DFT results

Within PBEsol, IrCu2NiAl4 in Pmm2, No. 25 is found to have a N(E) within ~0.2 eV of EF of 0.327 states/eV per atom. Experiment gives KMnP (P4/nmm) at ambient pressure an ordered moment of 3.96 μB (powder, for Mn, 12 K, neutron diffraction). KMnP in P4/nmm, No. 129 (at 8 GPa) was studied in PBE (remark: not the ground state), where its N(E) within ~0.2 eV of EF equals 0.488 states/eV per atom, its degree of spin polarisation around EF equals -24.62 % and its largest local spin magnetic moment μ_spin equals 1.387 μB. Within vdW-DF2, FeNbS4 in P-6m2, No. 187 is found to have a N(E) within ~0.2 eV of EF of 0.696 states/eV per atom, a degree of spin polarisation around EF of -16.49 % and a largest local spin magnetic moment μ_spin of 1.583 μB. Co2PdFe in P2_1/m, No. 11 was studied in r2SCAN, where its N(E) within ~0.2 eV of EF equals 0.810 states/eV per atom, its degree of spin polarisation around EF equals -68.55 % and its largest local spin magnetic moment μ_spin equals 2.935 μB. C54 TiSi2 in Fddd (+0.75% uniaxial strain along [100]) was studied in PBEsol, where its N(E) within ~0.2 eV of EF equals 0.376 states/eV per atom. A free-standing 2D crystal of ZrSnSe4 was studied in PBEsol, where its N(E) within ~0.2 eV of EF equals 0.200 states/eV per atom. A sheet of NbSSe (-1.5% biaxial strain in its plane) was studied in LDA, where its N(E) within ~0.2 eV of EF equals 0.871 states/eV per atom, its ΔE vs. the undeformed cell equals 6.707 meV atom⁻¹ and its avg. in-plane σ2D (tension > 0) equals -2.220 N/m. Ta2WSi6 in C222, No. 21 was studied in PBEsol, where its N(E) within ~0.2 eV of EF equals 0.289 states/eV per atom. Within r2SCAN, MnPd2Ge in Fm-3m, No. 225 (lattice fixed to that of MnCo2Ge) is found to have a N(E) within ~0.2 eV of EF of 0.362 states/eV per atom, a mean carrier speed at the Fermi energy of 6.975 10⁵ m/s, a degree of spin polarisation around EF of -16.57 % and a largest local spin magnetic moment μ_spin of 3.625 μB. NbSnS2Se2 in P3m1 was studied in rev-vdW-DF2, where its N(E) within ~0.2 eV of EF equals 0.403 states/eV per atom. Li2ScTa in Pmm2, No. 25 was studied in r2SCAN (remark: doubtful: the average over energy may be far from the value at the Fermi level itself, and can even change the other way), where its N(E) within ~0.2 eV of EF equals 0.695 states/eV per atom. Within PBE+D3(BJ), ordered P2S1.5Se1.5 in Cm, No. 8 (remark: doubtful) is found to have a N(E) within ~0.2 eV of EF of 0.102 states/eV per atom.